Within DFT (PBEsol), ferroelectric orthorhombic zirconia is found to have a V/N of 11.2 Å³ per atom. In the lab, it shows a volume of 11.28 Å³/atom (diffraction).
Within DFT (PBE), ordered MgS$_{0.875}$Se$_{0.125}$ (space group P3m1) (uniaxial [1$\bar{1}$00] strain of -1%) is found to have an E$_{strain}$ of 0.399 meV per atom and a uniaxial tensile stress (negative in compression) of -0.534 GPa.
Within GFN1-xTB (tight binding), Si$_{2}$CGe (space group P3m1) (uniaxial [0001] strain of -2.25%) is found to have a calculated E$_{gap}$ of 0.00 eV.
cupric oxide (space group P4$_{2}$/mmc) (-0.75% (001) biaxial strain) was studied in DFT (PBE), where its frequency of the lowest Γ-point optical mode (negative values denote imaginary frequencies) equals 174.7 cm-1.
Al$_{3}$PAs$_{2}$ (space group C222$_{1}$) was studied in DFT-LDA (remark: doubtful: it includes the strain energy of another functional's geometry), where its formation energy per atom equals -0.50 eV per atom.
GeSi3O8 (space group P2/m) (+1% biaxial strain in the (010) plane) was studied in DFT (PBEsol), where its calculated minimum direct band gap equals 3.714 eV.
Within PBE0@PBE, Ca2SbPO6 (space group Fm-3m) is found to have a calculated E$_{gap}$ of 3.72 eV.
α-tungsten disilicide (-1.2% (001) biaxial strain) was studied in DFT (PBEsol) (remark: without LO-TO splitting), where its ω$_{max}$(Γ) equals 449 cm-1. Measurements on WSi2 (I4/mmm) find a highest zone-centre phonon of 450 cm⁻¹ (film, Raman scattering).
Li2HfWO6 (space group R3) (on the lattice of Li2TiWO6) was studied in mBJ, where its calculated minimum direct band gap equals 4.532 eV.
A two-dimensional structure of SnBiSbTe$_{4}$ (ε$_{biax}$ = +3% in plane) was studied in DFT-LDA, where its VBM depth below vacuum equals 5.33 eV.
the titanium tantalum vanadium selenide Ti$_{2}$TaVSe$_{8}$ (space group Cmm2) was studied in PBE+U, where its total magnetic moment per atom equals 0.17 μ_B/atom.
Within GFN1-xTB (tight binding), Ga$_{3}$P$_{2}$As (space group Imm2) is found to have a Voigt–Reuss–Hill shear modulus of 35.93 GPa, an isotropic Young's modulus in the Voigt–Reuss–Hill (VRH) scheme of 90.99 GPa, a Poisson's ratio (Voigt–Reuss–Hill average) of 0.266, a theoretical Vickers hardness (H$_{v}$, empirical model) of 5.425 GPa, an isotropic aggregate V$_{P}$ of 5.197 km/s and a v$_{t}$ (polycrystal) of 2.933 km/s.
GeSi3 (space group P-4m2) was studied in GFN1-xTB (tight binding) (remark: without LO-TO splitting), where its ω$_{max}$(Γ) equals 436 cm-1. Experimentally, Si0.75Ge0.25 (diamond-type random alloy, Fd-3m) has a highest zone-centre phonon of 502 cm⁻¹ (film, 300 K, Raman scattering).
SnSi$_{2}$Se$_{6}$ (space group C2) was studied in HSE06@PBE, where its calculated minimum direct band gap equals 1.693 eV.
the titanium molybdenum sulfide TiMoS$_{4}$ (space group P$\bar{6}$m2) (-4.5% (0001) biaxial strain, out-of-plane dimension fixed) was studied in GFN1-xTB (tight binding) (remark: doubtful: it relaxed to a cell whose proportions differ from the given one's by over 8%), where its E$_{strain}$ equals 46.35 meV per atom and its average in-plane stress (tensile positive) equals -10.43 GPa.
Within DFT (PBE), Sc3Ta3Cd2 (space group P-4m2) (+2% biaxial strain in the (100) plane) is found to have a V/N of 20.6 Å³ per atom.
ordered Ta$_{0.25}$Nb$_{0.75}$N (space group P$\bar{6}$m2) (uniaxial [0001] strain of +1.5%, laterally clamped) was studied in DFT (PBEsol), where its avg. NN distance r$_{NN}$ equals 2.220 Å, its shortest bond length from N to its first coordination sphere equals 2.215 Å and its maximum distance from N to its first-shell neighbors equals 2.238 Å.
indium gallium zinc oxide (space group R3m) was studied in SevenNet-l3i5 (machine-learned potential), where its V/N equals 12.2 Å³ per atom.
Within DFT-LDA, SnGeSe4 (space group P2/m) (+1.5% biaxial strain in the (100) plane) is found to have an average in-plane stress (tensile positive) of 1.265 GPa.
1T-hafnium diselenide was studied in GW (G0W0 from PBE), where its calculated minimum direct band gap equals 2.137 eV. As measured, it has a smallest direct gap of 2.02 eV (1T, reflectivity).
silicon carbide (space group P$\bar{6}$m2) was studied in revPBE+D3(BJ) (remark: doubtful: it includes the strain energy of another functional's geometry), where its ΔE relative to R3m equals 1233 meV per atom.
the yttrium gallium aluminum nitride YGa$_{4}$AlN$_{6}$ (space group Cm) was studied in DFT (PBE) (remark: without LO-TO splitting), where its ω$_{max}$(Γ) equals 704 cm-1.
Within LAK, copper(II) fluoride (space group P4$_{2}$/mnm) is found to have a DOS within ~0.2 eV of E$_{F}$ of 0.488 states/eV per atom, an electron spin polarization in an energy window around E$_{F}$ of -100 % and a maximum site-projected spin moment of 0.774 Bohr magnetons. In experiments on CuF2 (P21/c), the ordered moment is 0.75 μB (for Cu, at 1.9 K, by neutron diffraction, on a powder).
Within MACE-MPA-0+D3(BJ) (machine-learned potential), the lanthanum scandium aluminum oxide LaScAl$_{2}$O$_{6}$ (space group P$\bar{3}$m1) (remark: without LO-TO splitting) is found to have an ω$_{max}$(Γ) of 799 cm-1.
the zinc aluminum oxide Zn$_{2}$Al$_{2}$O$_{5}$ (space group P6$_{3}$/mmc) (at a pressure of 8 GPa) was studied in rigid-ion Morse (force field), where its V/N equals 9.7 Å³ per atom.
Within rev-vdW-DF2, ZnB4Sn (space group Pmmm) (at 16 GPa) is found to have a calculated E$_{gap}$ of 0.00 eV.
Within r2SCAN meta-GGA, potassium tetrachloropalladate(II) (space group P4/mmm) (+1.2% (100) biaxial strain) (remark: doubtful) is found to have a hole conductivity effective mass (directional harmonic mean) of 2.808 m_e.
TiSiO4 (space group F-43m) was studied in DFT (PBEsol) (remark: without LO-TO splitting), where its ω$_{max}$(Γ) equals 1071 cm-1.
Within revPBE, a two-dimensional structure of rhenium ditelluride (lattice fixed to that of WTe$_{2}$) is found to have a total magnetic moment per atom of 0.26 μ_B/atom.
Within DFT (PBE), Be2NiInAl2 (space group Pm) (at 12 GPa) is found to have a V/N of 13.4 Å³ per atom.
the europium palladium antimonide EuPdSb (space group Pnma) was studied in PBE+U, where its lattice constant a equals 7.728 Å, its b-axis lattice constant equals 4.751 Å and its length of lattice vector c equals 8.068 Å. In the lab, it shows a = 7.625 Å (X-ray diffraction, on the paper's own axes).
Within RPBE, rock-salt indium nitride (space group Fm$\bar{3}$m) (+2.4% (001) biaxial strain) is found to have a V/N of 13.9 Å³ per atom. When unstrained InN (P63mc) is measured, the volume is 15.39 Å³/atom (diffraction).